Calculated properties

Task: estimate the DFT (PBEsol) result for Sc2CoAlGe (C2/m).
Answer: D(E) averaged from about 0.2 eV below to about 0.2 eV above EF 0.708 states/eV per atom

Q: What does PET-MAD-S 1.6 (machine-learned potential) give for Ta8W (I4/mmm) (+1.8% shear, axes [100] and [001])?
A: The ΔE vs. the undeformed cell is 0.958 meV/atom and the τ is 0.950 GPa.

Q: What does HSE06 hybrid DFT give for chalcopyrite CdGeP2 (I-42d) (+1.5% biaxial strain in the (001) plane)?
A: The lattice strain Δd/d0 of the (001) planes is -1.739 %.

Task: estimate the MACE-MPA-0 (machine-learned potential) result for RbTe (Pbam) (uniaxial strain ∥ [100]: +1.6%).
Answer: ΔE vs. the undeformed cell 0.381 meV/atom and uniaxial tensile stress (negative in compression) 0.177 GPa

Q: What does DFT-LDA give for CaSn2S3 (P-3m1) (under an applied pressure of 1.5 GPa)?
A: The median ħω of optical transitions is 3.232 eV.

Q: What does DFT (PBEsol) give for MgMoN2 (P63/mmc)?
A: The lattice constant a is 2.899 Å, the c lattice constant is 10.51 Å, the D_calc is 6.440 g/cm³, the average distance from each atom to its closest neighbor is 2.118 Å, the shortest bond length from Mo to its first coordination sphere is 2.108 Å and the maximum first-shell bond length around molybdenum is 2.108 Å.
Experimentally, it has a = 2.911, c = 10.55 Å (298 K, diffraction).

Task: estimate the DFT-LDA result for ordered GeSe0.5Te0.5 (P2_1/m).
Answer: average volume per atom 23.4 Å³/atom

Q: What does r2SCAN meta-GGA give for RuPN (Pmn2_1) (Pm-ordered)?
A: The lattice constant a is 2.808 Å, the unit cell dimension b is 4.537 Å, the c lattice constant is 5.395 Å, the D_calc is 7.058 g/cm³ and the average distance from each atom to its closest neighbor is 1.827 Å.

Task: estimate the DFT (PBEsol) result for Hf5Zn2Al (I4/mmm).
Answer: compression modulus 117 GPa

Task: estimate the HSE06 hybrid DFT result for AuSi4P2 (C2/m).
Answer: calculated energy gap 0.00 eV

Task: estimate the DFT (PBEsol) result for NbPd4Au3 (I4/mmm).
Answer: D(E) averaged from about 0.4 eV below to about 0.4 eV above EF 0.569 states/eV per atom

Q: What does rev-vdW-DF2 give for Bi3SbSeTe5 (R3m) (+1% biaxial strain in the (0001) plane)?
A: The average volume per atom is 33.5 Å³/atom.

Task: estimate the r2SCAN meta-GGA result for KMgIrCl6 (P312) (constrained to the RbMgIrCl6 lattice).
Answer: absorption edge at α = 10 μm⁻¹ 4.325 eV, R(589 nm) 9.484 %, real part of the complex refractive index at 589 nm 1.890, k at 589 nm 0.000, real part of the complex refractive index at 193 nm 1.628 and k at 193 nm 1.204

Q: What does r2SCAN meta-GGA give for Si7C (Pm) (at 10 GPa)?
A: The average volume per atom is 16.0 Å³/atom.

Q: What does CAM-B3LYP give for KIn3P2Te2 (P-4m2)?
A: The calculated Eg^dir is 3.763 eV.

Q: What does DFT (PBEsol) give for Ag2CdPbSSe3 (Amm2)?
A: The D(E) averaged from about 0.4 eV below to about 0.4 eV above EF is 0.470 states/eV per atom.

Task: estimate the LDA (VWN) result for elpasolite Cs2KGaF6.
Answer: calculated Eg^dir 6.132 eV

Task: estimate the rVV10 result for C4H4N6S5 (P21/c) (remark: without LO-TO splitting).
Answer: top zone-centre optical mode 3470 cm-1

Task: estimate the r2SCAN meta-GGA result for SrAl2ZrO6 (R32).
Answer: average volume per atom 10.2 Å³/atom

Q: What does SCAN+rVV10 give for C20H28Br2O4 (P2_1/c) (under an applied pressure of 2 GPa)?
A: The reciprocal of the direction-averaged inverse hole effective mass is 3.438 m₀.

Q: What does SCAN+rVV10 give for CrGa (P4/nmm)?
A: The D(E) averaged from about 0.2 eV below to about 0.2 eV above EF is 0.429 states/eV per atom and the Fermi velocity averaged over the Fermi surface is 4.094 10⁵ m/s.

Task: estimate the DFT (PBEsol) result for ordered Mg2SnS0.5Te2.5 (P3m1).
Answer: elastic stiffness c33 79.88 GPa, elastic stiffness c44 33.82 GPa, Hill-averaged Poisson ratio 0.271, vL (polycrystal) 4.066 km s⁻¹, polycrystalline transverse sound velocity 2.280 km s⁻¹ and ΘD (elastic) 254.1 K

Q: What does SevenNet-0 (machine-learned potential) give for ordered KLiSe0.5Te0.5 (P4mm)?
A: The min. optical phonon freq. at Γ (imag. as negative) is 70.79 cm-1.

Task: estimate the optB88-vdW result for Nb2MoRu4Ag (P4/mmm) (-2% biaxial strain in the (001) plane).
Answer: D(E) averaged from about 0.2 eV below to about 0.2 eV above EF 0.847 states/eV per atom